compound & symmetry & system & functional & remark & volume [Å³ per atom] & measured \\
\hline
SnGeSi$_{2}$O$_{8}$ & Cmm2 & -2% (001) biaxial strain & r2SCAN meta-GGA & - & 8.9 & - \\
ScSb (scandium antimonide) & Fm-3m & at 16 GPa & DFT (PBEsol) & - & 20.8 & - \\
Mg3ZnSn2O8 & R-3m & - & AM05 & - & 11.6 & - \\
CsCl-type CsBr & Pm-3m & at 3 GPa & PET-MAD-S 1.6 (machine-learned potential) & - & 35.0 & - \\
ordered SnS$_{1.5}$Se$_{0.5}$ & P3m1 & - & PBE+D3(BJ) & doubtful: it relaxed to a cell whose proportions differ from the given one's by over 8% & 22.3 & - \\
t-hafnium oxide & - & +2% (001) biaxial strain & DFT (PBE) & - & 11.6 & unstrained HfO2 (P21/c): volume = 11.53 Å³/atom (diffraction) \\
HfSTe & P6$_{3}$mc & - & PBE+D3(BJ) & - & 25.2 & - \\
InAl$_{4}$P$_{3}$As$_{2}$ & R3m & - & GFN1-xTB (tight binding) & - & 22.4 & - \\
PbCd$_{2}$S$_{3}$ & Cc & uniaxial strain ∥ [010]: -1.2% & SevenNet-l3i5 (machine-learned potential) & - & 29.0 & - \\
Ga$_{2}$AlSbAs$_{2}$ & P3m1 & uniaxial strain ∥ [11-20]: -3% & PET-OMat-S+D3(BJ) (machine-learned potential) & - & 24.6 & - \\
In$_{3}$GaAlP$_{5}$ & Imm2 & - & r2SCAN meta-GGA & - & 23.4 & - \\
TiPdSi$_{4}$ & F222 & at 20 GPa & PET-MAD-S 1.6 (machine-learned potential) & - & 12.4 & - \\
NbN (niobium nitride) & P6$_{3}$mc & - & PW91 & - & 13.5 & NbN (Fm-3m): volume = 10.52 Å³/atom (diffraction) \\
Ta2NbN3 & P-6 & - & SevenNet-0 (machine-learned potential) & - & 11.6 & - \\
Sn$_{2}$Sb$_{2}$Se$_{5}$ & Cm & uniaxial strain ∥ [100]: -2% & r2SCAN meta-GGA & - & 28.5 & - \\
LiAsSe2 & P4/mmm & - & DFT (PBEsol) & - & 19.2 & LiAsSe2 (Cc): volume = 21.74 Å³/atom (100 K, diffraction) \\
ZnSiO$_{3}$ (zinc metasilicate) & Imm2 & - & rigid-ion Morse (force field) & - & 9.1 & ZnSiO3 (C2/c): volume = 11.05 Å³/atom (diffraction) \\
ordered Si$_{0.5}$Ge$_{0.5}$ & C2/m & +1.5% (100) biaxial strain & Tersoff (force field) & - & 21.7 & - \\
AgCuO & Cmme & - & DFT (PBE) & - & 15.9 & - \\
SrSnTi$_{2}$O$_{6}$ & I-42m & - & DFT (PBE) & - & 12.2 & - \\
TaSnS4 & P-6m2 & - & rVV10 & - & 21.6 & - \\
BiCuSeO & P4/nmm & at 10 GPa & r2SCAN meta-GGA & - & 15.8 & - \\
GdHf$_{2}$Al$_{2}$ & P4$_{2}$/mnm & - & PBE+U & - & 21.6 & - \\
rhombohedral germanium selenide & - & - & DFT (PBE) & - & 23.7 & GeSe (Pnma): volume = 22.57 Å³/atom (diffraction) \\